Computed values

crystal  space group  case  experiment  theory  average volume per atom [A^3/atom]
CsLiI2  Cmc21  -  -  r²SCAN+rVV10  39.4
LaRhGeSi  #63  -  -  r²SCAN  20.1
YTh3  #166  -  -  r²SCAN  32.3
LuMgPd2  #225  -  -  GGA-PBEsol  17.7
LiMgH3  #33  -  -  r²SCAN  9.2
TaWTe  P4/nmm  -  -  optB86b-vdW  20.6
LaNi2P2  #139  no spin  LaNi2P2 (I4/mmm): volume 15.47 Å³/atom (diffraction)  r²SCAN  16.0
silver aluminum sulfide  #72  -  AgAlS2 (P3m1): volume 18.14 Å³/atom (diffraction)  r²SCAN+D4  20.7
CsCuO  #62  -  CsCuO (Ama2): volume 25.60 Å³/atom (diffraction)  r²SCAN  25.5
Cs2Ga2As2O7  P-3m1  -  -  r²SCAN+rVV10  19.3
BaP2O5F2  #5  -  -  r²SCAN  14.1
GeTe3I2  #164  -  -  rev-vdW-DF2  35.1
celestine (strontium sulfate)  #62  -  volume 12.83 Å³/atom (diffraction)  r²SCAN+rVV10  12.6
Mg2P2Se6  #3  -  Mg2P2Se6 (R-3): volume 23.91 Å³/atom (diffraction)  r²SCAN+rVV10  23.7
Cu5ZnAl3  #189  -  -  r²SCAN  12.8
PdBi2  #140  -  PdBi2 (I4/mmm): volume 24.46 Å³/atom (diffraction)  r²SCAN  24.5
MoONCl  #11  -  -  r²SCAN+D4  18.4
NaTl4  #139  -  -  r²SCAN  33.0
NbPtGe  #62  -  -  GGA-PBEsol  15.7
Ra2SnO4  #139  -  -  r²SCAN  17.4
K2FeGaTe4  #121  -  -  r²SCAN+rVV10  31.3
TiRh9  #83  -  -  r²SCAN  13.8
LiPbF3  #161  -  -  r²SCAN  12.3
RbCu3Cl4  #155  -  -  r²SCAN+rVV10  22.3